Bulk modulus: theory against experiment

rock-salt CaTe (Fm-3m)
- calculated, LDA: 44.54 GPa
- calculated, HSE: 39.1 GPa
- calculated, GGA-PBEsol: 40.61 GPa
- calculated, PBE0: 39.3 GPa
- calculated, GGA-PBE: 37.25 GPa
- experiment: 42 GPa (rock-salt)
- experiment: 41.8 GPa (rocksalt)

orthorhombic GdFeO3
- calculated, PBE0: 193 GPa
- calculated, r²SCAN: 190 GPa
- calculated, LDA: 237 GPa
- calculated, GGA-PBE: 165 GPa
- calculated, GGA-PBEsol: 180 GPa
- experiment: 182.9 GPa (orthorhombic perovskite, single crystal, high-pressure single-crystal X-ray diffraction)

clinoenstatite (MgSiO3) (P21/c)
- calculated, r²SCAN: 116 GPa
- calculated, r2SCAN+rVV10: 126 GPa
- experiment: 111.1 GPa (single crystal, single-crystal X-ray diffraction under pressure)
- experiment: 111 GPa (clinoenstatite P21/c)

ferroelectric LiNbO3 (R3c)
- calculated, HSE: 115 GPa
- calculated, B3LYP: 110 GPa
- calculated, LDA: 127 GPa
- calculated, r²SCAN: 117 GPa
- calculated, GGA-PBEsol: 116.2 GPa
- experiment: 112 GPa
- experiment: 114.9 GPa (trigonal, single crystal, 293 K, Hill average of single-crystal constants, adiabatic, resonance)

skutterudite LaOs4P12
- calculated, r²SCAN: 186 GPa
- experiment: 190 GPa (powder, high-pressure synchrotron XRD)

hcp Pb (P63/mmc)
- calculated, PET-OMat-S (machine-learned potential): 39.99 GPa
- calculated, r²SCAN: 43.29 GPa
- calculated, PET-MAD-S 1.6 (machine-learned potential): 41.59 GPa
- calculated, GGA-PBEsol: 46.76 GPa
- experiment: 46.63 GPa (hcp, high-pressure phase, extrapolated to zero pressure, diamond anvil XRD)

UAs2 (P4/nmm)
- calculated, r2SCAN+rVV10: 92 GPa
- calculated, r²SCAN: 86 GPa
- calculated, MACE-MPA-0 (machine-learned potential): 98.19 GPa
- calculated, GGA-PBEsol: 114.2 GPa
- experiment: 101 GPa

pyrochlore Nd2Zr2O7
- calculated, r²SCAN: 176 GPa
- calculated, r2SCAN+rVV10: 179 GPa
- experiment: 145 GPa (powder, high-pressure X-ray diffraction)

NaCl-type ErS
- calculated, r²SCAN: 110 GPa
- experiment: 101.5 GPa (isothermal, static compression)

CsCl-type InTe
- calculated, GGA-PBE: 37.83 GPa
- calculated, PBE+D3(BJ): 43.89 GPa
- calculated, r²SCAN: 41.87 GPa
- calculated, GGA-PBEsol: 46.27 GPa
- calculated, LDA: 49.07 GPa
- experiment: 90.2 GPa (8-coordinate, high-pressure phase)

Co3C (Pnma)
- calculated, r²SCAN: 250 GPa
- experiment: 237 GPa (synchrotron XRD in a diamond anvil cell)

NaSi (C2/c)
- calculated, r²SCAN: 21 GPa
- calculated, r2SCAN+rVV10: 24 GPa
- experiment: 24 GPa (powder, Murnaghan equation of state)

goethite (FeO(OH)) (Pnma)
- calculated, r²SCAN: 118 GPa
- calculated, r2SCAN+rVV10: 124 GPa
- calculated, r2SCAN+U: 122 GPa
- experiment: 112.3 GPa (powder, energy-dispersive XRD in a multi-anvil press to 7.5 GPa)
- experiment: 140.3 GPa (goethite, 298 K, fitted with K' = 4.6, diamond anvil cell XRD)
- experiment: 111 GPa (compression to 24.5 GPa at room temperature)

pyrochlore La2Sn2O7
- calculated, r²SCAN: 173 GPa
- calculated, r2SCAN+rVV10: 177 GPa
- experiment: 183 GPa (powder, synchrotron XRD in diamond anvil cell)
- experiment: 190 GPa (polycrystal, ultrasonic resonance)
- experiment: 188.9 GPa (powder, ultrasonic resonance)

TiOCl (Pmmn)
- calculated, GGA-PBEsol: 23.2 GPa
- calculated, r²SCAN: 28.5 GPa
- calculated, PBE0: 20 GPa
- calculated, r2SCAN+D3: 41.5 GPa
- calculated, optB88-vdW: 42.5 GPa
- experiment: 31 GPa (orthorhombic layered oxyhalide, ambient-pressure phase, 300 K, synchrotron x-ray powder diffraction)

rock-salt YbS (Fm-3m)
- calculated, HSE: 57.8 GPa
- calculated, GGA-PBE: 61.4 GPa
- calculated, r²SCAN: 67.7 GPa
- calculated, GGA-PBEsol: 71.8 GPa
- calculated, PBE0: 58.5 GPa
- experiment: 72 GPa
- experiment: 74 GPa